Calculated properties

Within DD-RSH-CAM, CsRbTe (P4/nmm) (biaxially strained by -3% in the (001) plane) is found to have a calculated E_gap of 3.73 eV. Sc4SiO8 (C2/m) was studied in r2SCAN meta-GGA, where its lowest optical-branch frequency at the BZ center (negative for an imaginary mode) equals -208.5 cm-1, its mean electronic dielectric constant ε∞ equals 4.053 and its directionally averaged long-wavelength refractive index equals 2.013. CdO (R3m) was studied in revTPSS, where its volume equals 16.7 Å3/atom. In the lab, CdO (Fm-3m) shows a volume of 12.94 Å³/atom (diffraction). AlBNP (Pmc2_1) (biaxially strained by +1.5% in the (100) plane) was studied in r2SCAN meta-GGA, where its lowest optical-branch frequency at the BZ center (negative for an imaginary mode) equals 176.0 cm-1, its Tr(κL)/3 at 300 K equals 62.87 W m⁻¹ K⁻¹ and its directionally averaged lattice thermal conductivity at 300 K without isotope scattering equals 63.59 W m⁻¹ K⁻¹. MgPt2Si2 (C2/m) was studied in HSE06 hybrid DFT, where its lowest optical-branch frequency at the BZ center (negative for an imaginary mode) equals 102.8 cm-1. Sr2PbS3 (P-3m1) was studied in r2SCAN meta-GGA, where its effective mass of electrons equals 0.35 m0. Within mBEEF, ZnSn2 (Fm-3m) (remark: doubtful: the k-mesh, or the interpolation on it, may be too coarse) is found to have a DOS within ~0.2 eV of EF of 0.152 states/eV per atom and an avg. Fermi velocity vF of 6.735 10⁵ m/s. ScBiS3 (R3c) (+1.6% uniaxial deformation along [1-100], cell otherwise fixed) was studied in HSE06 hybrid DFT, where its calculated Eg^dir equals 2.514 eV, its total energy per atom referenced to zero strain equals 1.566 meV per atom and its uniaxial stress (+ tensile, − compressive) equals 1.351 GPa. Within PET-OMAD-S (machine-learned potential), Mg2Pt4Pd2B (I4/mmm) (remark: without LO-TO splitting) is found to have a top zone-centre optical mode of 668 cm-1. Within PET-OMat-S (machine-learned potential), CsRb3H4Se4 (P1) (-1% uniaxial strain along [100]) is found to have a volume of 31.9 Å3/atom. Within HSE06+D3, C2BrNO (P-1) (P = 1.5 GPa) (remark: without LO-TO splitting) is found to have a top zone-centre optical mode of 2387 cm-1. Within HLE16, Ag3AuSe2 (R32) is found to have an effective mass of electrons of 0.39 m0. Within DFT (PBEsol), ZrTi2NbGe2 (P4mm) is found to have an ab-plane ρ × λ of 10.77 10⁻¹⁶ Ω m², a c-axis resistivity–mean free path product of 22.65 10⁻¹⁶ Ω m² and an isotropic Poisson ratio (VRH) of 0.302. Within r2SCAN meta-GGA, Cu2HgCl3I (P1) is found to have an effective mass of electrons of 0.30 m0. Within r2SCAN meta-GGA, TiW2 (Cmme) is found to have a DOS within ~0.2 eV of EF of 1.003 states/eV per atom, an intraband plasma frequency ωp (isotropic average) of 5.032 eV and a direction-averaged ρλ of 9.062 10⁻¹⁶ Ω m². Ta3Mo3Sb2 (R32) was studied in HSE06 hybrid DFT, where its ΔEf equals -0.16 eV atom⁻¹. Within r2SCAN meta-GGA, LiLaOS (P4/nmm) is found to have a volume of 17.6 Å3/atom. Within optB88-vdW+SOC, Zr2Co2Ag (Immm) (-1.5% biaxial strain in the (001) plane) is found to have a DOS within ~0.2 eV of EF of 0.890 states/eV per atom, a highest spin magnetic moment among all atomic sites of 0.304 μ_B and a maximum absolute m_orb over all atomic sites of 0.026 μ_B. Ta3Cr2 (R-3m) was studied in r2SCAN meta-GGA, where its volume equals 15.4 Å3/atom. Within PET-OMAD-S (machine-learned potential), CaIrGaZn (R3m) is found to have a volume of 20.3 Å3/atom. Within RPA@r²SCAN, ordered Sc0.2Ga0.8N (I4/m) is found to have a ΔEf of -0.53 eV atom⁻¹. Within r²SCAN+rVV10, Mg3PtGa3Ge2 (P-62m) is found to have a volume of 17.4 Å3/atom. GaAl4As5 (I-4) was studied in GFN1-xTB (tight binding), where its polycrystalline shear modulus in the Voigt-Reuss-Hill approximation equals 28.24 GPa, its Hill-averaged Young's modulus equals 73.96 GPa, its isotropic Poisson ratio (VRH) equals 0.310, its calculated Vickers hardness (empirical relation) equals 4.264 GPa, its polycrystalline longitudinal elastic wave velocity vl equals 4.971 km s⁻¹ and its polycrystalline transverse sound velocity equals 2.610 km s⁻¹. Ir4P4Te3S (R3) (-1.5% biaxial strain in the (0001) plane) was studied in r2SCAN meta-GGA (remark: without LO-TO splitting), where its top zone-centre optical mode equals 414 cm-1.